First-principles data

Q: What does HSE06 give for Br2Cl4K2Mn (101) (I4/mmm, #139) (5.7 Å thick layer)?
A: The E_vac − E_VBM is 7.29 eV.

Task: estimate the HISS result for As substituting for Se (AsSe) (site 1 of 5) in a sheet of Ga8Se5Te3 (dopant: As, 10%) (remark: doubtful).
Answer: E_vac − E_VBM 6.14 eV

Q: What does HSEsol give for Cl substituting for N (next to 2 Hf, 2 Ta and 2 Zr) in HfZr3Ta2N6 (Cm) (1 in 18)?
A: The near-Fermi-level density of states (DOS, window half-width ≈ 0.4 eV) is 0.283 states/eV per atom.

Q: What does r²SCAN give for a neutral Cu self-interstitial (Cu_i) in Cu3O4Sr (Cmmm, #65) (32-atom host supercell) (remark: doubtful: the moment doesn't fit the electron count, so bands are partly filled on this k-mesh)?
A: The cell spin magnetic moment is 4.021 Bohr magnetons and the max. atomic spin moment ms is 0.547 Bohr magnetons.

Task: estimate the sX-LDA result for a (100)-cut slab of Cs3I5Rb2 (approximately 8 Å thick, {211} in cubic notation).
Answer: calculated smallest valence-to-conduction band gap at the same k-point 3.177 eV

Q: What does HSE06 give for Co substituting for Cu in CuHfP2 (P4/nmm) (1 in 8)?
A: The near-Fermi-level density of states (DOS, window half-width ≈ 0.4 eV) is 0.226 states/eV per atom.

Q: What does r²SCAN give for H substituting for O (HO) in akimotoite (magnesium metasilicate) (1 out of 42) (remark: doubtful: the cell isn't fully relaxed)?
A: The substitutional energy is 7.65 eV.

Q: What does PBEsol give for UPdIn (P-62m)?
A: The near-Fermi-level density of states (DOS, window half-width ≈ 0.2 eV) is 2.310 states/eV per atom, the spin polarisation in the vicinity of the Fermi level is 77.10 % and the max. atomic spin moment ms is 2.039 Bohr magnetons.
Experimentally, it has an ordered moment of 1.5 μB (for U).

Task: estimate the TM result for CuO3Y (Pbcm, #57).
Answer: calculated max. energy gap near EF 1.190 eV and calculated HOMO-LUMO energy gap ΔEHL 1.190 eV

Q: What does r2SCAN+D3(BJ)-ATM give for LaZrSbO6 (P312)?
A: The formation enthalpy is -2.95 eV per atom.

Task: estimate the PET-OMat-S (machine-learned potential) result for Ru substituting for Nb (RuNb) in tetragonal perovskite potassium niobium oxide (1 out of 8).
Answer: substitutional energy 6.55 eV

Task: estimate the r2SCAN+D3(BJ) result for P substituting for Te (PTe) (site 2 of 5) in Pt4Se5Te5Ti (P3m1, #156) (dopant: P, 6.67%).
Answer: near-Fermi-level density of states (DOS, window half-width ≈ 0.4 eV) 0.359 states/eV per atom, spin polarisation in the vicinity of the Fermi level 14.52 % and max. atomic spin moment ms 0.207 Bohr magnetons

Task: estimate the LDA result for Cl4Cs2Mg (I4/mmm, #139).
Answer: bulk modulus B 28 GPa

Task: estimate the HSE06 result for Hg substituting for Zn (HgZn) in AgBa3Sr3Zn2 (P31m, #157) (1 out of 6).
Answer: substitutional energy -0.88 eV

Task: estimate the r2SCAN+SOC result for AlAs2Ga3In2P4 (C2, #5).
Answer: calculated band gap Eg 1.33 eV

Q: What does MACE-MPA-0+D3(BJ) (machine-learned potential) give for Cl6MgV2 (C2/m, #12) (remark: not the ground state)?
A: The formation enthalpy is -1.56 eV per atom.

Q: What does r²SCAN give for Pd5Ni (P4/mmm)?
A: The calculated band gap Eg is 0.00 eV.

Task: estimate the PBEsol result for In substituting for Bi (InBi) in Ag4BiSn (F-43m, #216) (1 out of 4).
Answer: substitutional energy -0.10 eV

Task: estimate the r2SCAN+D3(BJ)-ATM result for TiV5 (100) (Cmmm, #65) (4.3 Å thick layer).
Answer: work function Φ 4.41 eV

Task: estimate the r²SCAN result for Hf2Se7Te (Pm, #6).
Answer: volume per atom 25.8 Å³/atom

Q: What does rVV10 give for a neutral S interstitial in Hf4ZrS9Se (P3m1) (45-atom cell, from the pure elements)?
A: The ΔEf is 1.14 eV.

Q: What does r2SCAN+D3(BJ) give for an isolated sheet of HfI6Na2 (R-3, #148) (3-layer)?
A: The calculated band gap Eg is 2.70 eV.

Q: What does PET-OMat-S (machine-learned potential) give for the (100) surface of FeCo8 (I4/mmm) (7.4 Å film)?
A: The surface formation energy is 2.55 J/m^2.

Q: What does r²SCAN give for AlAu6Ca4Ga7In2 (I-42m, #121)?
A: The near-Fermi-level density of states (DOS, window half-width ≈ 0.4 eV) is 0.376 states/eV per atom and the formation energy referenced to the P-4m2 phases of Ca2Au3InGa4 and Ca2Au3InAl4 is -9.349 meV/atom.